Simulation summary

Calculations on orthorhombic FeBi2 (Pnnm) with HSE06 (remark: doubtful: the cell isn't fully relaxed) yield a net spin moment of 0.9 Bohr magnetons per atom. Calculations on tetragonal AuH4WNS4 (I-4) (using the AgH4WNS4 cell parameters) with HSE06+D3(BJ) yield a theoretical E_gap of 2.2 eV. Calculations on TaPt2 (Immm) (at 3 GPa) with HSEsol yield a theoretical E_gap of 0.0 eV. Calculations on Zr2Si2TeSe (P4mm) (-1% biaxial strain in the (110) plane) with r2SCAN yield a density of states within about 0.2 eV of the Fermi energy of 0.123 states/eV per atom, an elastic strain energy of 2.059 meV atom⁻¹ and a mean in-plane stress (negative in compression) of -1.654 GPa. Calculations on monoclinic AlGa3P3As (Pm) with MN12-SX yield a theoretical E_gap of 1.9 eV. With LDA, we obtain for B3 magnesium selenide (biaxially strained by +3% in the (001) plane) an elastic strain energy of 5.250 meV atom⁻¹ and a mean in-plane stress (negative in compression) of 1.068 GPa. Calculations on monoclinic Fe2Ta2Te5Se (Pm) with r2SCAN yield a theoretical E_gap of 0.0 eV. With HISS, we obtain for orthorhombic nickel germanide (Pnma) an average volume per atom of 13 Å^3/atom. When it is measured, the volume is 13.40 Å³/atom (diffraction). With HSE06, we obtain for monoclinic LaSeO3Cl (P21/m) an average distance from the Cl site to its 2 nearest neighbors of 2.859 Å. Calculations on trigonal BaMgZn2Ga2 (P-3m1) with HSE06 yield a bulk modulus of 47 GPa. With HSE12s, we obtain for trigonal magnesium metaphosphate (P-31m) a theoretical lowest direct band-gap energy E_dir of 9.090 eV. Calculations on rhombohedral Cd2Mg2ZnSe5 (R3m) with optB86b-vdW (remark: doubtful: it includes the strain energy of another functional's geometry) yield a heat of formation of -0.9 eV/atom.